Simulation summary

rSCAN gives Ta2NbC3 (P-62m) (on the lattice of Ta2NbN3) a calculated band gap of 0.0 eV. r2SCAN0 predicts that Sn3ZrSe8 (P-3m1, trigonal) (-1.5% uniaxial strain along [1-100]) has a calculated band gap of 1.4 eV. GGA-PBE gives BaSrNiBiO6 (F-43m) a calculated band gap of 0.0 eV. PBE0@PBE gives AlGa2PAs2 (Cm, monoclinic) a calculated band gap of 2.7 eV. HSE06@PBE predicts that MgZnTe2 (R3m) (at 1 GPa) has a calculated band gap of 2.3 eV. LAK gives Ni2Ge (dinickel germanide) (P6_3/mmc, hexagonal) (at 6 GPa) a calculated band gap of 0.0 eV. PBE0 predicts that CdHgZn2Se4 (P3m1) (+3% biaxial strain in the (0001) plane) has a calculated band gap of 1.5 eV. HSE06@PBE predicts that Ta2LiKO6 (R32, rhombohedral) (at 1.5 GPa) has a calculated band gap of 4.4 eV. r²SCAN predicts that Ta2Si (P-3m1) has a calculated band gap of 0.0 eV. In the lab, Ta2Si (I4/mcm) shows a band gap of 0 eV (metallic, no gap). GGA-PBEsol predicts that Sn2ScKO6 (P4/mmm, tetragonal) has a calculated band gap of 1.5 eV. GGA-PBEsol gives Nb2TaCN2 (C2, monoclinic) (+3.6% biaxial strain in the (100) plane) a calculated band gap of 0.0 eV. r²SCAN gives NbTiGe2Si2 (C2, monoclinic) (+1.6% biaxial strain in the (100) plane) a calculated band gap of 0.0 eV. GGA-PBEsol gives MnP-type nickel monosilicide (Pnma, orthorhombic) (-0.8% biaxial strain in the (010) plane) a calculated band gap of 0.0 eV. As measured, unstrained NiSi (Pnma) has a band gap of 0 eV (a metal, no gap). TASK predicts that InGaPAs (Cm) (-0.75% biaxial strain in the (001) plane) has a calculated band gap of 1.2 eV. PBE+D3(BJ) predicts that W2Mo2S7Se (Pm) (-3% uniaxial strain along [010], other dimensions held) has a calculated band gap of 0.8 eV. PBE0@PBE gives Nb2BiTaLi4O12 (R3, rhombohedral) (-1.5% uniaxial strain along [0001]) a calculated band gap of 4.4 eV. revPBE+SOC predicts that a sheet of MoWS4 (-0.75% uniaxial strain in its plane, at right angles to a shortest lattice vector) has a calculated band gap of 1.5 eV. HSE06@PBE predicts that Mg2Zn2STe3 (Pm) has a calculated band gap of 1.4 eV. r2SCAN+D3(BJ) predicts that Ga2In2P3As (Pm, monoclinic) has a calculated band gap of 0.7 eV. r²SCAN gives Ti5PbBa4O15 (P4/mmm, tetragonal) (-1.5% uniaxial strain along [110]) a calculated band gap of 2.2 eV. rVV10 predicts that Ru11Co (Pmm2) has a calculated band gap of 0.0 eV. GGA-PBEsol gives NaAlO2 (sodium aluminum dioxide) (Fd-3m, cubic) a calculated band gap of 1.4 eV. GGA-PBEsol predicts that GaMo2C MAX phase (P6_3/mmc, hexagonal) (+2.4% biaxial strain in the (0001) plane) has a calculated band gap of 0.0 eV. In experiments on unstrained GaMo2C (MAX phase, P63/mmc), the band gap is 0 eV (a metal, no gap). HSE06@PBE predicts that Cs2HgCl4 (caesium tetrachloromercurate) (P2_1, monoclinic) (+1.6% biaxial strain in the (010) plane) has a calculated band gap of 4.3 eV. GFN1-xTB (tight binding) gives 2H-WSSe (at 1 GPa) a calculated band gap of 1.4 eV. Experimentally, WSSe (P3m1) has an optical gap of 1.9 eV (film, 1 layer, 0 K, photoluminescence). PBE+U gives SrScFeMnO6 (R3) a calculated band gap of 1.3 eV. GGA-PBE predicts that InBNP (R3m, rhombohedral) has a calculated band gap of 0.0 eV. PBE0@PBE predicts that MgCdZn8O10 (P3m1) (+2% uniaxial strain along [1-100]) has a calculated band gap of 2.5 eV. r2SCAN+D4 predicts that HgCdBr2I2 (Pmm2, orthorhombic) has a calculated band gap of 1.9 eV. WC gives Y4Te2Se (R-3m) a calculated band gap of 0.0 eV. GW (G0W0 from PBE) predicts that ZnCd2SeTe2 (P3m1, trigonal) has a calculated band gap of 1.0 eV. GGA-PBEsol predicts that AlHf (P-6m2, hexagonal) (-2% uniaxial strain along [1-100]) has a calculated band gap of 0.0 eV.